DFT results

Within DFT (r2SCAN), tetragonal Pt5FeZn4 [P4/mmm, #123] is found to have a mean atomic volume of 14.2 A^3/atom.
cubic Zn7Al [Fm-3m, #225] was studied in hybrid DFT (HSE06), where its mean atomic volume equals 15.5 A^3/atom.
triclinic Ti8FeCo3In4 [P1, #1] (at 12 GPa) was studied in DFT-PBEsol, where its mean atomic volume equals 14.9 A^3/atom.
When unstrained CrSi2 (P6422) is measured, the volume is 12.02 Å³/atom (diffraction). Within DFT (r2SCAN), hexagonal chromium disilicide (ε_[11-20] = -1%, uniaxial) is found to have a mean atomic volume of 11.5 A^3/atom.
Within r2SCAN+rVV10, trigonal SiSb4Te7 [P-3m1, #164] (biaxially strained by -2.4% in the (0001) plane) is found to have a mean atomic volume of 30.7 A^3/atom.
AuIn5S4Se4 [P-42m] was studied in DFT-PBEsol, where its mean atomic volume equals 25.8 A^3/atom.
Within DFT (r2SCAN), tetragonal Li10Zn4O9 [P4_2/nmc, #137] is found to have a mean atomic volume of 9.4 A^3/atom.
Within DFT-PBEsol, Y4SiPTe2 [Imma] is found to have a mean atomic volume of 25.7 A^3/atom.
trigonal Zr3NbAl2C2 [P3m1, #156] (biaxially strained by +2% in the (0001) plane) was studied in PET-OMat-S (machine-learned potential), where its mean atomic volume equals 17.2 A^3/atom.
Within TPSS, hexagonal Cs2Zn2BiP [P-6m2, #187] is found to have a mean atomic volume of 34.0 A^3/atom.
monoclinic Pd6MnNiS8 [P2/m, #10] (ε_[100] = +1%, uniaxial) was studied in PET-OMat-S (machine-learned potential), where its mean atomic volume equals 17.4 A^3/atom.
Within hybrid DFT (HSE06), trigonal RaMnSO6 [P312, #149] (at 6 GPa) is found to have a mean atomic volume of 12.5 A^3/atom.
Within hybrid DFT (HSE06), triclinic In2Ga2Sn3 [P-1, #2] is found to have a mean atomic volume of 25.6 A^3/atom.
Within DFT-PBEsol, monoclinic Pd2AlSn [P2_1/c, #14] (ε_[001] = -0.8%, uniaxial) is found to have a mean atomic volume of 17.0 A^3/atom.
Within SG4, Zr2NbSi2 [P4/mbm] (-1.2% uniaxial strain along [110]) is found to have a mean atomic volume of 17.2 A^3/atom.
Within DFT (r2SCAN), tetragonal Ti2FeIr2CuGa2 [P-4m2, #115] is found to have a mean atomic volume of 13.8 A^3/atom.